Calculated properties

a hydrogen-like model (on r2SCAN's band mass) gives Ba$_{i}$ in tetragonal ordered Ba$_{0.5}$Sr$_{0.5}$TiO$_3$ in I4mm (remark: a hydrogen-like estimate) a donor ionisation energy E$_C$ − E$_D$ calculated with HSE06 of 0.00 eV and a HSE06 depth of the defect's deepest level from the nearer band edge of 0.00 eV. r2SCAN+rVV10 gives MgPdIn in F-43m a B$_0$ of 81 GPa. r2SCAN+rVV10 gives Tl5Te3 in I4/mcm a V/N of 32 Å³/atom. In experiments on it, the volume is 31.44 Å³/atom (diffraction). r2SCAN+rVV10 gives V2P4S13 in P-1 a rigidity modulus of 10 GPa and an elastic modulus (E) of 25 GPa. DFT-r2SCAN gives orthorhombic ordered Ta$_{0.5}$Nb$_{0.5}$VNi in Amm2 a V/N of 14 Å³/atom. DFT-r2SCAN predicts that monoclinic YNi$_3$ZnAl in P2/m has a particle elongation (Gibbs–Wulff construction) of 1.09, a flatness of the crystal's equilibrium form of 1.1, a weighted surface energy of the Wulff shape of 1.737 J m⁻², a nanoparticle formation energy (size 5 nm) of -0.289 eV atom⁻¹ and a Wulff crystal sphericity of 0.96. DFT-r2SCAN predicts that tetragonal LaTa$_2$Ge$_2$ in I4/mmm has a particle elongation (Gibbs–Wulff construction) of 1, a flatness of the crystal's equilibrium form of 1.27, a weighted surface energy of the Wulff shape of 1.69 J m⁻², a nanoparticle formation energy (size 5 nm) of -0.316 eV atom⁻¹ and a Wulff crystal sphericity of 0.94. r2SCAN+rVV10 gives CdC2O2N2H6I2 in P-1 a V/N of 15 Å³/atom. DFT-r2SCAN gives a (100)-oriented surface of triclinic ordered Mg$_{1.875}$Hg$_{0.125}$GaPN$_4$ in P1 a surface energy of 1.4 J m⁻². DFT-r2SCAN gives a (211)-oriented surface of cubic YHf$_3$O in Pm$\bar{3}$m an electron work function of 3.5 eV. DFT-r2SCAN gives a (210)-oriented surface of CsCl-type MgRh in Pm$\bar{3}$m an electron work function of 3.9 eV. r2SCAN+D4 gives a (101)-oriented surface of monoclinic Ge$_2$AsS$_2$ in C2/m (remark: perhaps lowered by a distortion) a surface energy of 0.1 J m⁻². r2SCAN+U gives triclinic Ga$_7$Ti$_8$VF$_{48}$ in P$\bar{1}$ a formation energy of -3.3 eV atom⁻¹. DFT-r2SCAN predicts that a (10$\bar{1}$2)-oriented surface of hexagonal Mg$_2$IrGa$_3$ in P6$_3$/mmc has an electron work function of 3.8 eV. DFT-r2SCAN predicts that cubic KSrNb$_2$O$_6$ in Fm$\bar{3}$m has a rigidity modulus of 111 GPa and an elastic modulus (E) of 281 GPa. DFT-r2SCAN predicts that a (101)-oriented surface of orthorhombic ScRh$_2$Sn$_2$ in Pmmn has an electron work function of 4.5 eV. r2SCAN+rVV10 gives orthorhombic SrPbO$_2$ in Pmmn a STH level depth of 0.93 eV and a stabilisation energy of the self-trapped hole relative to the delocalised hole of 0.292 eV. DFT-PBEsol predicts that a (10$\bar{1}$0)-oriented surface of trigonal VCrGeC in P$\bar{3}$m1 (non-spin-polarized) has an electron work function of 4.2 eV. HSE06+D3 predicts that orthorhombic Zn$_2$PN$_3$ in Cmc2$_1$ has a formation energy of -0.6 eV atom⁻¹. DFT-r2SCAN predicts that orthorhombic ScCoSn in Pnma has a total magnetic moment per atom of 0.0 μB/atom. r2SCAN+rVV10 predicts that Co2Nb4Te13 in C2/m has a total magnetic moment per atom of 0.0 μB/atom. DFT-r2SCAN predicts that the (221) surface of MgPt3 in Pm-3m has a surface energy of 1.8 J m⁻². DFT-r2SCAN gives a (10$\bar{1}$1)-oriented surface of rhombohedral Y$_2$Cu$_{17}$ in R$\bar{3}$m a surface energy of 1.5 J m⁻². DFT-HSE06 predicts that monoclinic GeSiSe$_3$ in C2/m has a theoretical bandgap of 1.4 eV.